| formula | symmetry | case | theory | remark | result | experiment |
|---|---|---|---|---|---|---|
| Al$_2$Ru$_3$Nb | Cmmm | neutral Ru$_{\mathrm{Nb}}$, 24-atom simulation cell | rev-vdW-DF2 | - | electronic density of states near the Fermi level (within about 0.4 eV) 0.570 states/eV per atom | - |
| L12 Pt$_3$Mn (111) surface | - | 6.7 Å slab | DFT (PBE) | - | magnetization M 1.13 μB per atom | - |
| delafossite CuPrO$_2$ | - | - | DFT (PBE) | - | V/N 17.4 A^3/atom | volume 17.34 Å³/atom (diffraction) |
| WMoS2Se2 | Pm | sheet, 1 layer | vdW-DF | doubtful | IP 6.01 eV | - |